First-principles data

| Compound | Symmetry | System | Method | Remark | Result | experiment |
|---|---|---|---|---|---|---|
| CsCoF$_{3}$ | P6$_{3}$/mmc | (11$\bar{2}$0)-oriented surface, 6.2 Å thin film | DFT-PBEsol | - | magnetic moment per atom 0.60 μB per atom | - |
| GaSi$_{3}$C$_{3}$N | Pm | neutral gallium vacancy, 32-atom host supercell | DFT-PBEsol | doubtful: the moment doesn't fit the electron count, so bands are partly filled on this k-mesh | computed width of the largest electronic gap close to E$_{F}$ 2.021 eV; computed energy of the lowest unoccupied state relative to the highest occupied state 0.000 eV | - |
| Mg$_{2}$Ir$_{3}$Sb | P$\bar{3}$m1 | (10$\bar{1}$0)-oriented surface, 11.5 Å thin film | hybrid DFT (HSE06) | doubtful: it includes the strain energy of another functional's geometry | surface formation energy 1.65 J m-2 | - |
| Ti$_{3}$CS | Cmcm | neutral carbon vacancy, 30-atom cell, μ$_{i}$ = μ$_{i}$(pure element) | MACE-MPA-0 (machine-learned potential) | - | energy of formation 2.15 eV | - |
| L12 Pt3In | Pm-3m | V substituting for In, 1 in 8 | SOGGA11 | - | density of states N(E) averaged over approximately E$_{F}$ ± 0.4 eV 0.642 states/eV per atom | - |
| Zr2CrWTa4C8 | P-1 | - | HSEsol | - | magnetic moment per atom 0.15 μB per atom | - |
| Sr2AgAuO4 | C2/m | - | DFT (r2SCAN) | - | lattice parameter a 7.262 angstrom; cell parameter along the b axis 9.528 angstrom; c 3.612 angstrom | - |
| Zn$_{13}$Fe$_{2}$S$_{6}$Se$_{9}$ | P1 | dopants on nearby sites | TASK | doubtful | computed width of the largest electronic gap close to E$_{F}$ 0.933 eV | - |
| ZrRhAs | P31m | - | SCAN+rVV10 | - | density of states N(E) averaged over approximately E$_{F}$ ± 0.4 eV 0.488 states/eV per atom | - |
| CaMgGe | Pnma | (100) surface, 18.5 Å film | hybrid DFT (HSE06) | - | mean nearest-neighbour distance 2.863 angstrom; geometric slab thickness excluding atomic radii 17.98 angstrom; shortest interatomic distance 2.691 angstrom | - |
| Fr$_{4}$NaLi$_{3}$Te$_{4}$ | I$\bar{4}$2m | - | TASK | - | computed band gap E$_{g}$ 4.20 eV | - |
| Ag$_{7}$In$_{6}$ | R$\bar{3}$m | neutral silver vacancy (6-fold site), 26-site supercell, μ_Ag at the Ag-rich limit | PET-MAD-S 1.6 (machine-learned potential) | - | energy of formation 0.44 eV | - |
| lead sesquioxide (Pb$_{2}$O$_{3}$) | Pnma | (001)-oriented surface, 8.8 Å thin film | mBEEF | - | electron affinity χ 4.23 eV | - |
| Al8SiCN4S2 | Amm2 | - | DFT (r2SCAN) | - | mass per unit volume 2.836 g/cm^3; mean nearest-neighbour distance 2.009 angstrom; lattice parameter a 6.830 angstrom; cell parameter along the b axis 6.758 angstrom; c 9.541 angstrom; mean C–neighbor distance (4 nearest neighbors) 1.957 angstrom | - |
| Rb2H2Te | C2/c | - | DFT (r2SCAN) | doubtful | harmonic mean of the directional hole effective masses 3.195 m₀ | - |
| Ca$_{2}$Pd$_{3}$Al$_{4}$Ge | P$\bar{4}$m2 | silicon atom occupying an aluminum lattice site (site 3 of 3), x_Si = 25% | GAM | - | density of states N(E) averaged over approximately E$_{F}$ ± 0.4 eV 0.446 states/eV per atom | - |
| Ba3Sr3Ir3Al2Ga | Cm | - | SG4 | - | density of states N(E) averaged over approximately E$_{F}$ ± 0.4 eV 0.828 states/eV per atom; excess enthalpy over a mechanical mixture of R3m BaSrIrGa and R3m BaSrIrAl -1.109 meV atom⁻¹ | - |
| BeZnSn2As4 | I-4 | - | DFT-PBEsol | - | elastic stiffness c13 46.53 GPa; elastic stiffness c33 100.6 GPa; elastic stiffness c44 47.70 GPa; VRH Poisson's ratio 0.256; polycrystalline longitudinal sound velocity 4.582 km s⁻¹; transverse acoustic velocity v$_{T}$ in polycrystalline form 2.623 km s⁻¹ | - |
| IrB$_{3}$ | P6$_{3}$/mmc | carbon atom occupying a boron lattice site (6-fold site), 1 of 54 replaced | PET-OMAD-S (machine-learned potential) | - | ΔE$_{sub}$ 2.00 eV | - |
| MnTe | F-43m | - | hybrid DFT (HSE06) | - | compression modulus 41 GPa | MnTe (F-43m): bulk modulus = 37 GPa (film, from Brillouin-scattering elastic constants) |
| FeCo$_{5}$ | P$\bar{6}$2m | (10$\bar{1}$0)-oriented surface, 11.1 Å thin film | DFT-PBEsol | - | density of states N(E) averaged over approximately E$_{F}$ ± 0.2 eV 0.994 states/eV per atom; spin polarization near E$_{F}$ -60.73 %; maximum spin magnetic moment on a single atom 2.480 μB | - |
| In$_{8}$N$_{3}$P$_{2}$As$_{3}$ | Pm | - | DFT-PBEsol | - | computed energy of the lowest unoccupied state relative to the highest occupied state 0.000 eV | - |
| Ba$_{2}$CaPbSe$_{4}$ | P2/m | - | DFT (r2SCAN) | - | G$_{H}$ 25.39 GPa; modulus of elasticity (Hill average) 64.00 GPa; VRH Poisson's ratio 0.260; polycrystalline longitudinal sound velocity 3.805 km s⁻¹; transverse acoustic velocity v$_{T}$ in polycrystalline form 2.166 km s⁻¹; θ$_{D}$ from elastic constants 225.5 K | - |
| Cu$_{2}$In$_{3}$ | P$\bar{3}$m1 | neutral indium vacancy (6-fold site), 30-atom host supercell | DFT (r2SCAN) | - | average displacement of first-nearest-neighbor atoms away from the defect site -0.018 angstrom; maximum displacement of a host atom from its unrelaxed position 0.171 angstrom | - |